DFT results

crystal & symmetry & system & method & result & lab value \\
\hline
ZnIn3SnN5 & Cm & - & r2SCAN meta-GGA & density ρ 6.72 g/cm³; formation energy with respect to competing phases 40 meV per atom; cohesive energy 3.63 eV/atom & - \\
F$_{7}$KLu$_{2}$ & Cmmm & - & the learned potential PET-MAD, at its own relaxed structure and not DFT's & MLIP-relaxed volume 14.49 Å³/atom; ML-potential energy of formation for structures optimised with the same potential -4.146 eV/atom; ML-potential decomposition energy (negative if stable, all structures relaxed with the same potential) 36 meV per atom & - \\
Fe$_{2}$Ni$_{3}$O$_{9}$Te & P6$_{3}$cm & transition: Curie & r2SCAN fit to orders & T$_{C}$^MFA (total-energy mapping) 387 K; Curie-Weiss temperature from energy mapping -330 K; width of the magnon spectrum from mapping the energies of magnetic orders onto a spin model 106 meV; spin-wave stiffness D from energy mapping 366 meV Å² & - \\
MgPd$_{3}$Ti$_{4}$ & P4/mmm & - & r2SCAN meta-GGA & density ρ 7.00 g/cm³; formation energy with respect to competing phases 2 meV per atom; cohesive energy 4.62 eV/atom; density of states at the Fermi level 0.65 per eV per atom & - \\
Tl2CaO4 & Cmcm & - & r2SCAN meta-GGA & cell volume per atom 14 Å³/atom & volume = 13.72 Å³/atom (diffraction) \\
CrNi$_{2}$O$_{6}$Os & R3 & - & r2SCAN+U & cell volume per atom 10 Å³/atom & - \\
(SOCl2)2(Cl2) & C2/m & - & r2SCAN meta-GGA & density ρ 1.77 g/cm³; formation energy with respect to competing phases 10 meV per atom; cohesive energy 2.47 eV/atom & - \\
CdLi$_{4}$N$_{4}$W & I-42m & - & r2SCAN+rVV10 & E$_{f}$ -0.6 eV/atom & - \\
AsLiMn$_{2}$O$_{6}$ & R3 & - & r2SCAN+U & density ρ 4.81 g/cm³; formation energy with respect to competing phases 23 meV per atom & - \\
Ru2MnIn & Fm-3m & - & r2SCAN meta-GGA & density ρ 10.36 g/cm³; formation energy with respect to competing phases 106 meV per atom; cohesive energy 4.59 eV/atom; density of states at the Fermi level 0.66 per eV per atom & - \\
Cs2AgCl4 & P21/m & - & HSE06 hybrid DFT & total magnetic moment per atom 0.0 Bohr magnetons per atom & - \\
Li$_{3}$S$_{4}$Ta & I-43m & - & HSE06 hybrid DFT & calculated E$_{g}$ (direct) 2.95 eV; density ρ 3.52 g/cm³ & - \\